Cs2Li4BiSb in Pmm2; r²SCAN+D3(BJ); atomic volume: 31.9 Å³/atom
Ga2SbBi in P-4m2; DFT-r2SCAN; atomic volume: 30.4 Å³/atom
Ga2AlP2Bi in Imm2; BEEF-vdW; atomic volume: 24.7 Å³/atom
LiZnPO4 (lithium zinc phosphate) in I-4; MACE-MPA-0 (machine-learned potential); atomic volume: 12.5 Å³/atom [observed: LiZnPO4 (Cc): volume = 11.97 Å³/atom (diffraction)]
In4PNSb2 in R3m; PET-OMAD-S (machine-learned potential); atomic volume: 26.9 Å³/atom
SrAl2Te4 in P4/nbm, -2% (110) biaxial strain; PET-OMAD-S (machine-learned potential); atomic volume: 31.0 Å³/atom
ordered SnS0.25Te0.75 in C2/m; PET-OMat-S (machine-learned potential); atomic volume: 30.7 Å³/atom
ordered ZnSn0.5Si0.5As1.5P0.5 in P1; DFT-HSE06; atomic volume: 22.8 Å³/atom
Hf3SnO8 in I-42m, +1.2% (001) biaxial strain; PET-OMat-S (machine-learned potential); atomic volume: 11.6 Å³/atom
Cu2TlAlSe4 in I-4; DFT-PBEsol; atomic volume: 23.1 Å³/atom
Al4NP2Sb in P-4m2, +0.8% biaxial strain in the (110) plane; DFT-r2SCAN; atomic volume: 19.3 Å³/atom
ordered Mg0.25Zn0.75O in R-3m; rigid-ion Morse (force field); atomic volume: 9.2 Å³/atom
HfPbGe2O8 in Pmmm; DFT-PBEsol; atomic volume: 11.3 Å³/atom
CuGaW2O6 in R3; HISS; atomic volume: 10.4 Å³/atom
GeHf2C3 in P3m1; DFT (LDA); atomic volume: 14.2 Å³/atom
ScGe2NbO8 in I-4m2; PET-OMat-S (machine-learned potential); atomic volume: 11.6 Å³/atom